DFT results

| Crystal | Space group | System | Method | Result | experiment |
|---|---|---|---|---|---|
| scheelite-type lead tungstate | - | - | GGA-PBE | volume per atom 16 Å³/atom | volume 15.04 Å³/atom (290 K, diffraction) |
| LiGaO2 | Pna21 | - | HSE06@PBE | calculated minimum vertical band gap 5.010 eV | band gap 5.2 eV |
| rock-salt LaSb | Fm-3m | (110) surface, 11.4 Å film | GGA-PBEsol | surface energy per unit area 1.1 J/m2 | - |
| PdCu5P2As2 | Fmm2, orthorhombic | - | r²SCAN+rVV10 | calculated bandgap energy 0.0 eV | - |